First-principles data

| formula | symmetry | case | measured | theory | volume [Å^3/atom] |
|---|---|---|---|---|---|
| tetragonal BiFeO3 | - | +3% (001) biaxial strain | unstrained BiFeO3 (R3c): volume 12.40 Å³/atom (10 K, diffraction) | rev-vdW-DF2 | 13 |
| Ta2NbVO10 | Pm | -1.6% (001) biaxial strain | - | r²SCAN | 13 |